First-principles data

Q: What does PBEsol give for a sheet of In1 S1?
A: The average in-plane Young's modulus Y_2D is 56.97 N/m.

Task: estimate the HSE06@PBE result for Al1 As3 In5 P3 (P3m1, no. 156) (applied [11-20]–[1-100] shear of +1.8%).
Answer: calculated lowest direct bandgap 0.982 eV

Q: What does PET-OMat-S (machine-learned potential) give for Ba2 Fe1 O6 Sn1 (P4/mmm, no. 123) (-1.5% [001] uniaxial strain)?
A: The V/N is 13.9 Å3/atom.

Task: estimate the vdW-DF result for a sheet of Cd1 Cl4 Mn1.
Answer: E_vac − E_CBM 4.49 eV

Q: What does optB88-vdW give for InAlSb2 (Cm) (-1.5% biaxial strain in the (010) plane)?
A: The directionally averaged hole effective mass (harmonic mean) is 0.133 mₑ.

Task: estimate the TPSS result for Ag4 Cu1 In1 Sn2 (Pm, no. 6) ((010) biaxial strain, ε = -1%).
Answer: density of states within about 0.2 eV of the Fermi energy 0.302 states/eV per atom

Task: estimate the WC+SOC result for Mo (Fm-3m).
Answer: density of states within about 0.2 eV of the Fermi energy 1.231 states/eV per atom and mean carrier speed at the Fermi energy 5.478 10⁵ m/s

Q: What does PBEsol give for TiNbN2 (P4/mmm) (remark: doubtful: it includes the strain energy of another functional's geometry)?
A: The relative energy E_rel (reference: P2/m structure) is 15.70 meV per atom.

Q: What does HSE06@PBE give for Be3 O3 Se1 Zn1 (Pm, no. 6)?
A: The calculated lowest direct bandgap is 1.304 eV.

Task: estimate the r2SCAN result for Au2 In1 (P6₃/mmc, no. 194) (pressure: 5 GPa).
Answer: V/N 18.4 Å3/atom

Q: What does SevenNet-l3i5 (machine-learned potential) give for Ge1 O8 Si1 Sn2 (P1, no. 1)?
A: The bulk modulus B is 188 GPa.

Q: What does TPSS give for B2 TiNi (Pm-3m, no. 221) (pressure: 9 GPa)?
A: The density of states within about 0.2 eV of the Fermi energy is 1.320 states/eV per atom and the mean carrier speed at the Fermi energy is 3.590 10⁵ m/s.

Task: estimate the LDA result for K3Sb2Cl9 (P321).
Answer: electron band mass 0.82 mₑ

Task: estimate the PBEsol result for Ga4 Ru3 (C2/m, no. 12) ((100) biaxial strain, ε = -1%).
Answer: longest Ga–neighbour distance in the first coordination sphere 2.928 Å and ε_zz (z normal to the (100) plane) 1.438 %

Task: estimate the LDA+U result for CuMnO2 (P-1) (at 10 GPa).
Answer: electron band mass 0.94 mₑ

In the lab, Br2 Pb1 (Pnma) shows a band gap of 4.1 eV (8 K, two-photon excitation spectroscopy).
Task: estimate the PBE0@PBE result for Br2 Pb1 (P4₂/mnm, no. 136).
Answer: calculated band gap 3.90 eV

Task: estimate the B3LYP result for Au1 Nb1 O7 Se2 (Cmcm, no. 63).
Answer: calculated band gap 2.20 eV

Task: estimate the PBE result for GeTiO3 (Pm-3m).
Answer: V/N 11.7 Å3/atom

Q: What does LDA give for Nb1 S4 W1 (P-3m1, no. 164) (remark: doubtful)?
A: The density of states within about 0.4 eV of the Fermi energy is 0.348 states/eV per atom.

When Hf1 O2 (monoclinic, P21/c) is measured, the smallest direct gap is 5.61 eV (powder, 300 K, diffuse reflectance).
Task: estimate the GLLB-SC result for Hf1 O2 (Pca2₁, no. 29).
Answer: calculated lowest direct bandgap 7.744 eV

When Ba2 Bi1 O6 Sb1 (Fm-3m) is measured, a = 8.579 Å (diffraction).
Task: estimate the r2SCAN result for Ba2 Bi1 O6 Sb1 (Fm-3m, no. 225).
Answer: lattice parameter a 8.581 Å, density 7.373 g cm⁻³, mean NN distance 2.232 Å and shortest interatomic distance involving Bi 2.298 Å

Q: What does PBE give for half-Heusler TiCoSb (F-43m, no. 216) ((111) biaxial strain, ε = +1.2%)?
A: The static dielectric constant is 32.4.

Q: What does PBEsol give for Si4 Ti2 V1 Zr1 (Pmmm, no. 47) (applied [100]–[010] shear of +1.5%)?
A: The density of states within about 0.2 eV of the Fermi energy is 0.570 states/eV per atom, the energy difference ΔE with respect to the unstrained lattice is 0.807 meV per atom and the shear component of the stress tensor is 1.176 GPa.

Task: estimate the PBE+SOC result for Ag1 Ba6 In1 (P-6m2, no. 187).
Answer: density of states within about 0.2 eV of the Fermi energy 1.437 states/eV per atom